First-principles data

CuIr3 [#65], -2.4% axial strain in the [100] direction by r2SCAN → density of states within about 0.2 eV of the Fermi energy 1.377 states/eV per atom, average electron speed at the Fermi level 3.597 10⁵ m/s, E(ε) − E(0) 9.203 meV atom⁻¹, stress along the uniaxial loading direction (positive for tension) -9.346 GPa
Nb2In [I4/mmm] by r2SCAN+SOC → density of states within about 0.2 eV of the Fermi energy 0.752 states/eV per atom, average electron speed at the Fermi level 3.673 10⁵ m/s
Ga2Al4PNAs4 [#8] by HSE06 → lattice parameter along the a axis 6.634 angstrom, unit-cell parameter b 11.53 angstrom, unit-cell edge length c 6.629 angstrom, mass per unit volume 4.101 g/cm^3, average distance from each atom to its closest neighbor 2.207 angstrom, ∠(a, c) of the conventional cell 109.0 °
Ag4CaSb2 [#166] by PET-OMat-S (machine-learned potential) (remark: without LO-TO splitting) → highest optical phonon frequency at Γ 159 cm⁻¹
SnCl3 [#148] by SCAN+rVV10 → mean atomic volume 33 Å3/atom
MgGa2PbN4 [#121], at the lattice parameters of MgGa2SnN4 by PBEsol → lowest optical phonon frequency at Γ (imaginary shown as negative) 134.9 cm⁻¹
Zn7SeTe6 [#160] by mBEEF (remark: doubtful: it includes the strain energy of another functional's geometry) → E_f -0.5 eV per atom
MgSnPbTe3 [#44] by r2SCAN → mean atomic volume 31 Å3/atom
Al2BiSbTe4 [#10], 1 GPa by r2SCAN → computed bandgap 0.0 eV
AlBN2 [#160], -0.8% axial strain in the [0001] direction by HSE06+BSE → n at 589 nm including e–h interaction 2.267
Heusler TiCo2Al by PBEsol → density of states within about 0.2 eV of the Fermi energy 0.491 states/eV per atom, average electron speed at the Fermi level 2.865 10⁵ m/s, DOS spin polarization near EF 56.73 %, maximum site-projected spin moment 0.573 μB [measured: ordered moment 0.35 μB (for Co)]
LaBr2 [R3m], +2.4% biaxial strain in the (0001) plane by HSE06+D3(BJ) → average electron speed at the Fermi level 1.474 10⁵ m/s, E(ε) − E(0) 6.991 meV atom⁻¹, avg. in-plane stress (+ = tension) 1.416 GPa
NiAg5 [Cmmm], +1.5% biaxial strain in the (001) plane by r2SCAN → mean atomic volume 16 Å3/atom
Zr2CoIr3In2 [#21], biaxial ε∥ = +3%, (010) plane by r2SCAN → mean atomic volume 17 Å3/atom
wurtzite MgTe [#186], +1.5% shear, axes [11-20] and [1-100] by revPBE0 → computed minimum direct band gap 4.029 eV [measured: unstrained MgTe (β, wurtzite, P63mc): band gap 3.49 eV (direct)]
Ca2LaInN [#123] by LDA (remark: doubtful: it includes the strain energy of another functional's geometry) → E_f -0.9 eV per atom
HgZn3S4 [#8] by HSE06 → shortest Hg nearest-neighbour distance 2.511 angstrom, maximum first-shell bond length around mercury 2.525 angstrom
Na2LiAgBe4Sb4 [#12] by PET-OMat-S (machine-learned potential) → mean atomic volume 21 Å3/atom
Lu2Sn [P63/mmc] by r2SCAN → E_f -0.5 eV per atom
CuAg3In [#8] by r2SCAN → computed bandgap 0.0 eV
ScPdAs [#216] by LDA → E_f -1.1 eV per atom
TiSn3C4 [#156] by LDA (remark: doubtful) → electron effective mass 0.68 mₑ
Ti6PdCd [Pm-3] by SCAN+rVV10 → density of states within about 0.2 eV of the Fermi energy 1.133 states/eV per atom
LuAgSSe [#166] by PET-OMAD-S (machine-learned potential) → E_f -1.1 eV per atom